Calculated properties

nickel tantalate (P42/mnm) by HSE06 hybrid DFT -> calculated max. energy gap near E_F 4.392 eV, calculated energy of the lowest unoccupied state relative to the highest occupied state 4.392 eV, largest single-site spin moment (m_max) 1.755 μB [measured: ordered moment = 1.6 μB (for Ni, 1.5 K, neutron powder diffraction)]
TiPtS4 (P-3m1) by HSE12s -> calculated max. energy gap near E_F 0.755 eV, calculated energy of the lowest unoccupied state relative to the highest occupied state 0.755 eV
Al2BAs3 (I-4m2), neutral arsenic antisite on the boron site, 30-atom supercell by PBE0 (remark: doubtful) -> calculated max. energy gap near E_F 1.019 eV
TlCoB2O6 (R-3) by DSH -> calculated max. energy gap near E_F 4.745 eV, calculated energy of the lowest unoccupied state relative to the highest occupied state 4.745 eV
1T-TiS2 (P-3m1), Zr substituting for Ti, 1 in 9 by Hartree-Fock -> calculated max. energy gap near E_F 6.980 eV, calculated energy of the lowest unoccupied state relative to the highest occupied state 6.980 eV [measured: TiS2 (P-3m1): band gap = 0.3 eV (give or take 0.1, an indirect gap, at an unstated temperature, by angle-resolved photoemission, on a nearly stoichiometric sample)]
Ba3Hf2O7 (I4/mmm), hafnium-site lutetium, 1/4 substitution by DFT (PBEsol) (remark: doubtful: the moment doesn't fit the electron count, so bands are partly filled on this k-mesh) -> calculated max. energy gap near E_F 3.451 eV, calculated energy of the lowest unoccupied state relative to the highest occupied state 0.000 eV
Sr3Ga3Ge2TaO14 (P321), gallium-site lead, 1/6 substitution by HISS -> calculated max. energy gap near E_F 2.620 eV, calculated energy of the lowest unoccupied state relative to the highest occupied state 1.510 eV, total magnetization of the cell 1 μB, largest single-site spin moment (m_max) 0.207 μB
RbZn4P3 (R-3m) by HISS -> calculated max. energy gap near E_F 1.422 eV, calculated energy of the lowest unoccupied state relative to the highest occupied state 1.422 eV
Ba2InGaO5 (Ima2), gallium-site mercury, 1/4 substitution by HSE06 hybrid DFT (remark: doubtful: the run may have ended in a false, metastable or unconverged electronic or spin state) -> calculated max. energy gap near E_F 2.787 eV, calculated energy of the lowest unoccupied state relative to the highest occupied state 0.000 eV, total magnetization of the cell 0.500 μB, largest single-site spin moment (m_max) 0.157 μB
hexagonal YH3O3, yttrium-site barium, 1/4 substitution by HSE06 hybrid DFT (remark: doubtful: the moment doesn't fit the electron count, so bands are partly filled on this k-mesh) -> calculated max. energy gap near E_F 4.945 eV, calculated energy of the lowest unoccupied state relative to the highest occupied state 0.000 eV, total magnetization of the cell 0.750 μB, largest single-site spin moment (m_max) 0.045 μB
β-Y2Si2O7 (C2/m) by r2SCAN+rVV10 -> calculated max. energy gap near E_F 5.372 eV, calculated energy of the lowest unoccupied state relative to the highest occupied state 5.372 eV
YTl2BiS4 (P2/m), Zr substituting for Bi, 1 in 4 by WC -> calculated max. energy gap near E_F 0.788 eV, calculated energy of the lowest unoccupied state relative to the highest occupied state 0.000 eV
hexagonal InGaO3 (P63/mmc), indium-site rhenium, 1/8 substitution by HSE06 hybrid DFT (remark: doubtful: the moment doesn't fit the electron count, so bands are partly filled on this k-mesh) -> calculated max. energy gap near E_F 2.043 eV, calculated energy of the lowest unoccupied state relative to the highest occupied state 0.000 eV, total magnetization of the cell 2.5 μB, largest single-site spin moment (m_max) 2.299 μB [measured: undoped InGaO3 (β-Ga2O3 type, C2/m): band gap = 3.3 eV (approximate)]
gamma-tellurium dioxide by DSH -> calculated max. energy gap near E_F 5.052 eV, calculated energy of the lowest unoccupied state relative to the highest occupied state 5.052 eV [measured: TeO2 (P43212): band gap = 3.69 eV (powder, 295 K, diffuse reflectance)]
In2Ga2S3Se (R3m), neutral selenium monovacancy, 32-atom supercell by DFT-LDA -> calculated max. energy gap near E_F 0.452 eV, calculated energy of the lowest unoccupied state relative to the highest occupied state 0.452 eV
SnGe3O8 (Pmmm), oxygen-site nitrogen (site 3 of 4), 1/32 substitution by DD-RSH-CAM -> calculated max. energy gap near E_F 4.648 eV, calculated energy of the lowest unoccupied state relative to the highest occupied state 4.648 eV, total magnetization of the cell 1 μB, largest single-site spin moment (m_max) 0.733 μB